Compound & Space group & System & Theory & Remark & Result & observed \\
\hline
Ag3AsSe4 & P-43m, #215 & -2.4% equibiaxial strain in (111), other strain components zero & HISS & doubtful & calculated E_g (direct) 1.159 eV & - \\
BaCuSnSb & Cmcm & - & PBEsol & without LO-TO splitting & top zone-centre optical mode 178 cm^-1 & - \\
BeCd2ZnTe4 & I-4 & - & PET-MAD-S 1.6 (machine-learned potential) & - & softest optical mode frequency at q = 0 (negative if unstable) 47.85 cm^-1; average lattice thermal conductivity at room temperature 6.112 W m-1 K-1; 300 K lattice thermal conductivity (LTC) transverse to the c axis 6.418 W m-1 K-1; κ_L,c(300 K) 5.497 W m-1 K-1; Tr(κ_L)/3 at room temperature with zero isotopic mass variance 6.273 W m-1 K-1 & - \\
GaInHf4C2 & P-6m2, #187 & - & PBEsol & - & bulk resistivity at room temperature 14.9 uOhm cm & - \\
stannite CZGeSe & - & -3.6% [100] uniaxial strain & SG4 & - & softest optical mode frequency at q = 0 (negative if unstable) 51.08 cm^-1 & - \\
GaHg2AgTe4 & I-42m, #121 & +2.4% equibiaxial strain in (001), other strain components zero & LDA & - & calculated E_gap 0.00 eV & - \\
KSrRhF6 & P312 & - & PET-MAD-S 1.6 (machine-learned potential) & - & Hill-averaged shear modulus G_H 16.97 GPa; Hill Young's modulus E_H 46.05 GPa; elastic tensor component C11 82.63 GPa; elastic tensor component C12 55.96 GPa; elastic tensor component C13 45.98 GPa; elastic tensor component C33 51.28 GPa & - \\
PbCoFeMo & F-43m, #216 & - & LDA & - & magnetization M 0.69 μB per atom & - \\
Cd2Mg3O5 & R-3m, #166 & - & MS0 & - & formation energy per atom -2.12 eV per atom & - \\
Au2InAsSe4 & P1, #1 & - & GW (G₀W₀@PBE) & - & calculated E_gap 1.07 eV & - \\
FeNb5 & P4/mmm, #123 & (001) biaxial strain, ε = +1.6% & PBEsol+SOC & - & calculated E_gap 0.00 eV & - \\
Mg3Se2Te & Imm2 & - & SevenNet-0 (machine-learned potential) & - & softest optical mode frequency at q = 0 (negative if unstable) 60.68 cm^-1 & - \\
ScY3Mg2 & P4/mmm, #123 & -1.5% [100] uniaxial strain & PBEsol & without LO-TO splitting & top zone-centre optical mode 228 cm^-1 & - \\
Hf2N2Te & P6_3/mmc, #194 & - & PBEsol & - & softest optical mode frequency at q = 0 (negative if unstable) 50.34 cm^-1 & - \\
Al3GaIn2P6 & P31m, #157 & - & r2SCAN+D3(BJ)-ATM & - & static dielectric constant ε_0 10.6 & - \\
CdAlGaSe3Te & P1 & +1.5% biaxial strain in the (100) plane & PBEsol & - & volume 27.4 A^3/atom & - \\
rhombohedral NiMnLa2O6 & R-3, #148 & - & HISS & - & calculated E_gap 3.60 eV & NiMnLa2O6 (P21/c): band gap 1.4 eV \\
BiAg3Se4 & C2/m, #12 & - & HSEsol & - & calculated E_gap 0.00 eV & - \\
CdIn4P4Se & R3m & +2.4% shear strain between [1-100] and [11-20] & r2SCAN & - & strain-induced change in total energy 1.594 meV per atom; shear stress component 0.808 GPa & - \\
K2PtH4 & I4/mmm & - & LDA & - & formation energy per atom -0.50 eV per atom & - \\
Pb2MgSSe2 & Imm2 & +1.5% uniaxial strain along [100] & LDA & - & volume 24.2 A^3/atom & - \\
wurtzite gallium monophosphide & - & (11-20) biaxial strain, ε = +0.5% & PBEsol & - & strain-induced change in total energy 0.473 meV per atom; average in-plane stress (σ_xx + σ_yy)/2 (tensile > 0) 0.926 GPa & - \\
InAu2O4 & I4_1/a, #88 & lattice parameters set to Cu2InO4 values & HSE06 & - & calculated E_gap 0.00 eV & - \\
AcCuF6 & C2/m & at 7.5 GPa & SCAN+rVV10 & - & maximum spin magnetic moment on a single atom 1.211 μB & - \\
Zn4MgSSe4 & I-4m2, #119 & lattice parameters set to CdZn4SSe4 values & r2SCAN & without LO-TO splitting & top zone-centre optical mode 340 cm^-1 & - \\
gamma-Ge3N4 & Fd-3m & +2% uniaxial strain along [001] & r2SCAN & without LO-TO splitting & top zone-centre optical mode 842 cm^-1 & unstrained Ge3N4 (Fd-3m): highest zone-centre phonon 856 cm⁻¹ (powder, Raman spectroscopy) \\
Mg5STe4 & R3m, #160 & - & MACE-MPA-0 (machine-learned potential) & - & softest optical mode frequency at q = 0 (negative if unstable) 25.68 cm^-1 & - \\
GaHf2C & P6_3/mmc, #194 & - & HSE06 & - & formation energy per atom -0.87 eV per atom & - \\
AgPdY2 & P4/mmm, #123 & - & BLYP+U & doubtful & Fermi-surface average of v_F 4.452 10⁵ m/s & - \\
Al2Ga2BP5 & R3m, #160 & - & PET-OMAD-S (machine-learned potential) & - & volume 18.5 A^3/atom & - \\
AlIn2MgSr & I-4m2, #119 & - & PBEsol+D3(BJ) & - & density of electronic states g(E) within roughly 0.2 eV on either side of the Fermi level 0.256 states/eV per atom & - \\
Mo2Se3Te & P-6m2, #187 & - & HSE06+D3(BJ) & - & calculated E_g (direct) 1.378 eV; Hill-averaged shear modulus G_H 53.36 GPa; Hill Young's modulus E_H 126.6 GPa; elastic tensor component C11 206.2 GPa; elastic tensor component C12 44.61 GPa; elastic tensor component C13 17.29 GPa & Mo2Se3Te (alloy, P63/mmc): optical gap 1.42 eV (1 layer, photoluminescence peak) \\